Calculated properties

* C9H12O5 (P21): r2SCAN+rVV10 mean atomic volume 8 Å³/atom
* PdPtScY (F-43m): DFT-r2SCAN mean atomic volume 20 Å³/atom
* AuIORb4 (Cmcm): r2SCAN+rVV10 mean atomic volume 37 Å³/atom
* C9H11NO4S (P21): r2SCAN+rVV10 mean atomic volume 9 Å³/atom
* Ag9Al2In (P4/mmm): DFT-r2SCAN mean atomic volume 17 Å³/atom
* CaCrMgNaO12Si4 (C2): r2SCAN+U mean atomic volume 11 Å³/atom
* Ga3RhRu2Sc3 (P-62m): DFT-r2SCAN mean atomic volume 17 Å³/atom
* U3F12·H2O (Cm): r2SCAN+U mean atomic volume 13 Å³/atom [observed: volume 13.32 Å³/atom (100 K, diffraction)]